ZrIn2Al (space group I-4m2) / DFT-r2SCAN / cell volume per atom 21 Å³ per atom
FeCo₂GaC (space group P4/mmm) / r2SCAN+rVV10 / cell volume per atom 11 Å³ per atom
ordered Cd₀.₇₅Hg₀.₂₅S₀.₂₅Te₀.₇₅ (space group Pm), external pressure of 1.5 GPa / DFT-PBEsol / cell volume per atom 31 Å³ per atom
BiSF (space group P63mc) / DFT (LDA) / cell volume per atom 21 Å³ per atom
NaLaHgBr₆ (space group P312), external pressure of 1 GPa / TM / cell volume per atom 31 Å³ per atom
ordered Cu₂HgSi₀.₅Ge₀.₅S₄ (space group Pm), -1% [100] uniaxial strain / DFT-r2SCAN / cell volume per atom 19 Å³ per atom
Ca5NbO6 (space group C2/m), +1.2% uniaxial strain along [100] / PET-OMat-S (machine-learned potential) / cell volume per atom 14 Å³ per atom
Ba₂SrAs₂O₈ (space group R3̄m) / PET-MAD-S 1.6+D3(BJ) (machine-learned potential) / cell volume per atom 15 Å³ per atom
NbTiAl₁₀ (space group P312) / DFT-PBEsol / cell volume per atom 16 Å³ per atom
GaAl3P2Sb2 (space group P-4m2), -1% uniaxial strain along [001] / r2SCAN+D4+SOC / cell volume per atom 24 Å³ per atom
MgY2SiO6 (space group I4/m) / DFT-PBEsol / cell volume per atom 10 Å³ per atom
LiTaOsGe (space group F4̄3m) / MS0 / cell volume per atom 14 Å³ per atom
SrMgZn₄ (space group P6/mmm) / DFT-HSE06 / cell volume per atom 21 Å³ per atom
La₂Ir₃Ge (space group R3̄m) / DFT-PBEsol / cell volume per atom 19 Å³ per atom
scheelite-type barium tungstate, initial space group I41/a / DFT-r2SCAN / cell volume per atom 17 Å³ per atom
Mg₂OS (space group Pmmn) / HISS / cell volume per atom 14 Å³ per atom
TiGaSi (space group Cmcm) / r2SCAN+SOC / cell volume per atom 15 Å³ per atom
Cs2Rb2Au2AsP (space group Pm) / PET-MAD-S 1.6 (machine-learned potential) / cell volume per atom 34 Å³ per atom
ZnGa₂Se₃S (space group Cm) / DFT-r2SCAN / cell volume per atom 23 Å³ per atom
Ba₂YAsO₆ (space group Fm3̄m) / DFT-PBEsol / cell volume per atom 14 Å³ per atom
SrCoF₆ (space group R3̄m), +2.25% [11̄00] uniaxial strain / DFT-PBEsol (remark: doubtful) / cell volume per atom 12 Å³ per atom
RuPd2Al3 (space group P4/mmm) / r2SCAN+rVV10 / cell volume per atom 14 Å³ per atom
barium zincate (BaZnO₂) (space group P3₁21) / SCAN+rVV10 / cell volume per atom 17 Å³ per atom [lab value: volume 17.00 Å³/atom (diffraction)]
lead bromide (PbBr₂) (space group Fm3̄m) / DFT-r2SCAN / cell volume per atom 33 Å³ per atom [lab value: PbBr2 (Pnma): volume 30.34 Å³/atom (diffraction)]
TaGeSi (space group Fdd2) / HSE03 / cell volume per atom 15 Å³ per atom
ZnIn₂SnN₄ (space group I4̄2m) / DFT-HSE06 / cell volume per atom 14 Å³ per atom
ordered Hg₀.₅Zn₀.₅S₀.₂₅Te₀.₇₅ (space group Pm) / PBEsol+D3 / cell volume per atom 28 Å³ per atom
Sr2ScTaO6 (space group P4/mmm) / DFT-HSE06 / cell volume per atom 13 Å³ per atom
Cu2GeS2Se (space group Imm2), +1% biaxial strain in the (001) plane / DFT-r2SCAN / cell volume per atom 19 Å³ per atom
AuNCO (space group P2₁/m) / HSE06+D3 / cell volume per atom 17 Å³ per atom
SbInSe2 (space group Cm) / DFT-r2SCAN / cell volume per atom 29 Å³ per atom
ordered MgAs₀.₅P₁.₅ (space group C2) / DFT-r2SCAN / cell volume per atom 22 Å³ per atom